Ge₅Si₃ in P3m1, no. 156, at a pressure of 4 GPa
functional: Tersoff (force field)
average volume per atom: 20.7 A^3/atom

Sn₂TiSiO₈ in P-1, no. 2
functional: MACE-MPA-0 (machine-learned potential)
B0: 199 GPa

TcFeHo₂O₆ in I4/m, no. 87
functional: PBE+U
lattice constant a: 5.602 Å
cell length c: 7.707 Å

WTi₄C₂N₃ in R3m, no. 160
functional: PBEsol
N(E) within ~0.2 eV of EF: 0.403 states/eV per atom

PtCoGeSi in P2₁, no. 4
functional: PBE
crystal density: 10.41 g/cm^3
mean NN distance: 2.366 Å
lattice constant a: 4.521 Å
cell parameter along the b axis: 4.466 Å
cell length c: 5.626 Å
conventional unit cell angle β: 94.94 °

LaAlO3 in P3m1
functional: AM05
average volume per atom: 13.2 A^3/atom
expt.: LaAlO3 (Pm-3m): volume = 11.08 Å³/atom (diffraction)

BaGd in Pm-3m
functional: r²SCAN
net magnetic moment μ: 3.96 μB/atom

NiCr₃As₄ in P-3m1, no. 164
functional: LAK
net magnetic moment μ: 1.27 μB/atom

SnBr₄ in P-43m, no. 215
functional: LDA
calculated Eg^dir: 1.246 eV

AlAuSe₂ in Pmn2₁, no. 31, +2.4% [100] uniaxial strain, lateral dimensions fixed
functional: PBE+D3(BJ)
mean NN distance: 2.463 Å
distance from selenium to the closest atom in its first coordination shell: 2.389 Å
maximum first-shell Se–neighbour separation r_max: 2.612 Å

MnFe2Pt3Ni6 in Pmm2
functional: r²SCAN
ΔHf: -0.29 eV/atom

AlGaP₂ in R3m, no. 160
functional: PBEsol
lattice constant a: 3.838 Å
cell length c: 19.32 Å
crystal density: 3.206 g/cm^3
mean NN distance: 2.295 Å
distance from aluminum to the closest atom in its first coordination shell: 2.377 Å
maximum first-shell Al–neighbour separation r_max: 2.507 Å